DFT results

InGaN2 in #156, -2% uniaxial strain along [11-20]
functional: GLLB-SC
computed bandgap: 0.98 eV
measured: In0.5Ga0.5N (alloy, wurtzite, P63mc): band gap = 1.75 eV (film, 295 K, optical absorption)

BaCaHfZrO6 in #82, +0.5% biaxial strain in the (100) plane
functional: DFT (r2SCAN)
computed bandgap: 4.38 eV